compound, space group, case, functional, remark, result, observed
monoclinic SnSiGe3, C2/m, -, DFT-LDA, doubtful: it includes the strain energy of another functional's geometry, formation energy referenced to the C2/m phases of SnSi4 and SnGe4 1.013 meV atom⁻¹, -
rhombohedral MgSc2GeO6, R-3, -, r²SCAN, -, m_e* 1.75 m_e, -
orthorhombic Ca4Co2NiPtN4, Fmmm, -, HSE, -, incompressibility 119 GPa, -
orthorhombic calcium orthostannate (Ca2SnO4), Pbam, "(001) biaxial strain, ε = +1.5%", GGA-PBEsol, -, calculated bandgap 2.82 eV, unstrained Ca2SnO4 (Pbam): band gap = 5.05 eV
Ga5AlP4As2, P3m1, -, r²SCAN, -, "calculated direct gap E_g,dir 1.320 eV", -
BiO2, C2/c, "+3% uniaxial strain along [001], other dimensions held", r²SCAN, -, min. optical phonon freq. at Γ (imag. as negative) 50.95 1/cm; mean clamped-ion dielectric constant 6.378; long-wavelength refractive index n_∞ averaged over polarisation directions 2.526, -
Sr2Ir, Fm-3m, -, r²SCAN, "doubtful: the average over energy may be far from the value at the Fermi level itself, and can even change the other way", density of states N(E) averaged over approximately E_F ± 0.2 eV 0.886 states/eV per atom, -
tetragonal Ca2IrZnC, P4/mmm, -, SOGGA, -, ΔE_f -0.17 eV per atom, -
tetragonal AgCdAsS4, I-4, -, BEEF-vdW, -, m_e* 0.25 m_e, -
Al6P2AsSb3, P3m1, -, evGW0@r²SCAN, -, "calculated direct gap E_g,dir 1.372 eV", -
tetragonal CdHg2S3, I-4m2, -, PET-OMAD-S (machine-learned potential), -, shear modulus (VRH average) 15.06 GPa; Young's modulus (Voigt–Reuss–Hill average) 41.65 GPa; c11 85.11 GPa; c12 38.84 GPa; c13 54.13 GPa; c33 68.58 GPa, -
Rb2AuH5, I4mm, -, PET-OMAD-S (machine-learned potential), without LO-TO splitting, highest phonon wavenumber at q = 0 (without LO–TO splitting) 2034 1/cm, -
monoclinic Sc6Sb2PS3, C2/m, -, rev-vdW-DF2, -, density of states N(E) averaged over approximately E_F ± 0.4 eV 0.442 states/eV per atom, -
orthorhombic Zr3Ru3Ir3Al2In, Imm2, -, GGA-PBEsol, -, ΔE_f -0.75 eV per atom, -
hexagonal Hf5TiS6, P-62m, "(0001) biaxial strain, ε = -1%", r²SCAN-L, -, cell volume per atom 16.6 A^3/atom, -
SrSnP2O8, C2/m, -, r²SCAN+D3(BJ)-ATM, -, m_e* 0.63 m_e, -
orthorhombic HfNb2Ni6Ga3, Immm, -, HISS, -, cell volume per atom 13.1 A^3/atom, -
half-Heusler YNiBi, -, at 4 GPa, DFT-LDA, -, cell volume per atom 20.2 A^3/atom, -
In4AlP4As, Imm2, -, PET-OMAD-S (machine-learned potential), -, shear modulus (VRH average) 30.68 GPa; Young's modulus (Voigt–Reuss–Hill average) 79.53 GPa; isotropic Poisson ratio (VRH) 0.296; empirically estimated Vickers hardness 4.633 GPa; polycrystalline longitudinal sound velocity 4.807 km s⁻¹; transverse sound velocity v_t of the polycrystalline aggregate 2.588 km s⁻¹, -
tetragonal K2HgSnSe4, I-42m, at 4 GPa, HSE, -, "calculated direct gap E_g,dir 2.544 eV", -
MgCd2HgSe4, I-42m, +2.4% biaxial strain in the (001) plane, PET-MAD-S 1.6 (machine-learned potential), without LO-TO splitting, highest phonon wavenumber at q = 0 (without LO–TO splitting) 270 1/cm, -
tetragonal Ti2Ni, I4/mmm, "(001) biaxial strain, ε = -1.2%", EAM (force field), -, min. optical phonon freq. at Γ (imag. as negative) 206.9 1/cm, -
rhombohedral Ta2CoAl3, R-3m, -, MACE-MPA-0 (machine-learned potential), -, min. optical phonon freq. at Γ (imag. as negative) 95.56 1/cm, -
tetragonal Li2YLuS4, I-4m2, -, GGA-PBEsol, -, ΔE_f -1.89 eV per atom, -
rhombohedral ZnAlAsS, R3m, +3% biaxial (10-10) strain at constant perpendicular cell length, GGA-PBEsol, -, min. optical phonon freq. at Γ (imag. as negative) 73.32 1/cm, -
rhombohedral Sc2SeO, R-3m, -, HSE, -, maximum zone-centre phonon frequency ω_max of the modelled cell 364.6 1/cm, -
dhcp Pd, P63/mmc, -1.6% uniaxial strain along [11-20], LAK, -, cell volume per atom 16.3 A^3/atom, unstrained Pd (Fm-3m): volume = 14.75 Å³/atom (diffraction)
tetragonal RhSn2, I4/mcm, "(001) biaxial strain, ε = +2%", r²SCAN, -, density of states N(E) averaged over approximately E_F ± 0.2 eV 0.371 states/eV per atom; average in-plane stress (tensile positive) 4.548 GPa, -
orthorhombic FeRuIr6, Cmmm, -, HISS, not the ground state; doubtful, cell volume per atom 13.7 A^3/atom, -
TiRhCu, C2/c, +4.5% biaxial strain in the (010) plane, GGA-PBEsol, without LO-TO splitting, highest phonon wavenumber at q = 0 (without LO–TO splitting) 268 1/cm, -
InGa2N2As, P3m1, -, SevenNet-l3i5 (machine-learned potential), -, incompressibility 91 GPa, -
cubic Na4Cl3Br, Pm-3m, -, MACE-MPA-0+D3(BJ) (machine-learned potential), -, ΔE_f -1.98 eV per atom, -